| Compound | Symmetry | System | Functional | Remark | Result | expt. |
|---|---|---|---|---|---|---|
| BaRhB | P4/nmm | - | r2SCAN | - | length of lattice vector a 3.915 Å; cell parameter along the c axis 9.819 Å | - |
| La4Al2O | I4/mmm, No. 139 | - | r2SCAN | - | length of lattice vector a 4.901 Å; cell parameter along the c axis 16.83 Å; mass per unit volume 5.139 g/cc; mean nearest-neighbour (NN) spacing 2.808 Å; avg. distance from Al to its 9 NNs 3.408 Å | - |
| RbICl | P-1, No. 2 | substitutional Ba on the Rb site (BaRb), 1/10 substitution | HSE06 | - | length of lattice vector a 4.652 Å; lattice parameter b 4.640 Å; cell parameter along the c axis 12.05 Å; mean dopant-site bond length (CN = 5) 3.081 Å; ΔV_atom/V_atom -1.007 % | - |
| CaPt4Ga6 | P-6m2 | Ag substituting for Pt (10-fold site), 1 in 12 | r2SCAN | - | length of lattice vector a 7.478 Å; cell parameter along the c axis 3.910 Å; mean dopant-site bond length (CN = 10) 2.860 Å; ΔV_atom/V_atom 0.824 % | - |
| La2Rh4AgSb3 | P-4m2, No. 115 | - | r2SCAN | - | length of lattice vector a 4.392 Å; cell parameter along the c axis 11.02 Å | - |
| KTlPb2Br6 | R3 | S substituting for Br (site 1 of 2), 1 in 18 | HSE06 | - | length of lattice vector a 8.013 Å; cell parameter along the c axis 20.69 Å; mean dopant-site bond length (CN = 4) 2.943 Å; ΔV_atom/V_atom -2.044 % | - |
| NbRhCu4 | F-43m, No. 216 | substitutional Mo on the Nb site (MoNb), 1/4 substitution | r2SCAN | - | length of lattice vector a 6.713 Å; mean dopant-site bond length (CN = 16) 2.803 Å; ΔV_atom/V_atom -0.624 % | - |
| Mo2RuTe4 | P-1 | - | r2SCAN | - | length of lattice vector a 7.103 Å; lattice parameter b 7.111 Å; cell parameter along the c axis 7.236 Å; mass per unit volume 7.359 g/cc; mean nearest-neighbour (NN) spacing 2.671 Å; shortest interatomic contact 2.655 Å | - |
| calcite-type TiBO3 | - | - | r2SCAN | - | length of lattice vector a 4.671 Å; cell parameter along the c axis 14.83 Å | a = 4.672, c = 14.949 Å (diffraction) |
| Cu15IrAl16O32 | R-3m, No. 166 | - | r2SCAN | - | length of lattice vector a 11.38 Å; cell parameter along the c axis 17.05 Å | - |
| Sc4N2Se3 | C2/m, No. 12 | - | HSE06 | - | length of lattice vector a 12.51 Å; lattice parameter b 3.681 Å; cell parameter along the c axis 9.560 Å; mass per unit volume 4.318 g/cc; mean nearest-neighbour (NN) spacing 2.230 Å; lattice angle β of the conventional cell 129.0 ° | - |
| AuInSn | Cm | Pb substituting for In (site 2 of 4), 1 in 12 | PBEsol | - | length of lattice vector a 8.055 Å; lattice parameter b 4.646 Å; cell parameter along the c axis 15.75 Å; mean dopant-site bond length (CN = 4) 2.944 Å; ΔV_atom/V_atom 0.745 % | - |
| Pt4CuAl7 | R3m, No. 160 | - | r2SCAN | - | length of lattice vector a 4.155 Å; cell parameter along the c axis 40.83 Å | - |
| Zr3Pd4 | R-3 | Cu substituting for Pd (site 2 of 3), 1 in 16 | r2SCAN | - | length of lattice vector a 12.59 Å; cell parameter along the c axis 5.517 Å; mean dopant-site bond length (CN = 8) 2.874 Å; ΔV_atom/V_atom -0.113 % | - |
| V8Ga2C3N3 | P-3m1, No. 164 | substitutional Fe on the Ga site (Fe(Ga)), doped with 16.7% iron | r2SCAN | doubtful | length of lattice vector a 2.923 Å; cell parameter along the c axis 22.36 Å; mean dopant-site bond length (CN = 12) 2.800 Å; ΔV_atom/V_atom 0.820 % | - |
| KH3O2 | P21/c, No. 14 | substitutional Ba on the K site (BaK), 1/8 substitution | r2SCAN | - | length of lattice vector a 5.901 Å; lattice parameter b 5.928 Å; cell parameter along the c axis 7.903 Å; mean dopant-site bond length (CN = 18) 2.942 Å; ΔV_atom/V_atom 5.942 % | - |
| MnIrCoGe | F-43m, No. 216 | - | PBEsol | - | length of lattice vector a 5.881 Å | - |
| AlB2-type MoB2 | - | substitutional C on the B site (CB), 1/16 substitution | r2SCAN | - | length of lattice vector a 3.014 Å; cell parameter along the c axis 3.353 Å; mean dopant-site bond length (CN = 3) 1.634 Å; ΔV_atom/V_atom 0.403 % | - |
| TaZn2 | P63/mmc, No. 194 | - | r2SCAN | - | length of lattice vector a 5.007 Å; cell parameter along the c axis 8.038 Å | a = 5.07, c = 8.21 Å (MgZn2 type (C14)) |
| WPd3 | I4/mmm, No. 139 | substitutional Li on the Pd site (LiPd) (site 2 of 2), doped with 6.67% lithium | r2SCAN | - | length of lattice vector a 3.831 Å; cell parameter along the c axis 8.042 Å; mean dopant-site bond length (CN = 12) 2.738 Å; ΔV_atom/V_atom -0.557 % | - |
| Sc7AlN8 | R-3m, No. 166 | substitutional O on the N site (ON) (site 2 of 4), doped with 12.5% oxygen | r2SCAN | - | length of lattice vector a 3.142 Å; cell parameter along the c axis 61.78 Å; mean dopant-site bond length (CN = 6) 2.267 Å; ΔV_atom/V_atom 0.158 % | - |
| WRuNi2 | P4/mmm, No. 123 | - | r2SCAN | - | length of lattice vector a 3.634 Å; cell parameter along the c axis 3.782 Å | - |
| Cu2HgGeS2Se2 | C2 | I substituting for Se, 1 in 8 | r2SCAN | - | length of lattice vector a 12.21 Å; lattice parameter b 5.683 Å; cell parameter along the c axis 5.694 Å; mean dopant-site bond length (CN = 4) 2.815 Å; ΔV_atom/V_atom 2.815 % | - |
| La2Pd6B | R-3m, No. 166 | substitutional P on the B site (PB), 1/4 substitution | r2SCAN | - | length of lattice vector a 5.959 Å; cell parameter along the c axis 15.60 Å; mean dopant-site bond length (CN = 6) 2.437 Å; ΔV_atom/V_atom 1.650 % | - |
| Y4BiAs2Se | P2/m | - | r2SCAN | - | length of lattice vector a 7.252 Å; lattice parameter b 4.189 Å; cell parameter along the c axis 7.313 Å | - |
| Nb2WSe2Te4 | P3m1, No. 156 | - | r²SCAN+rVV10 | - | length of lattice vector a 3.529 Å; cell parameter along the c axis 21.43 Å | - |
| fluorite-type AuAl2 | - | substitutional Ga on the Au site (GaAu), doped with 12.5% gallium | r2SCAN | - | length of lattice vector a 6.009 Å; mean dopant-site bond length (CN = 8) 2.645 Å; ΔV_atom/V_atom -0.098 % | - |
| HfZn2Ga2 | Cmcm, No. 63 | - | r2SCAN | - | length of lattice vector a 3.890 Å; lattice parameter b 21.30 Å; cell parameter along the c axis 3.870 Å; mass per unit volume 9.294 g/cc; mean nearest-neighbour (NN) spacing 2.701 Å; shortest interatomic contact 2.603 Å | - |
| ZrTa2WC4 | I-4m2, No. 119 | - | r2SCAN | - | length of lattice vector a 4.494 Å; cell parameter along the c axis 8.954 Å | - |
| Zr4ZnGaC2 | P-6m2, No. 187 | - | r2SCAN | - | length of lattice vector a 3.323 Å; cell parameter along the c axis 14.26 Å | - |
| HfZrS2Se2 | P2/m, No. 10 | - | r²SCAN+D3(BJ) | - | length of lattice vector a 6.423 Å; lattice parameter b 3.712 Å; cell parameter along the c axis 12.12 Å | - |
| Au8In | C2/m, No. 12 | - | PBEsol | - | length of lattice vector a 9.565 Å; lattice parameter b 8.694 Å; cell parameter along the c axis 4.184 Å | - |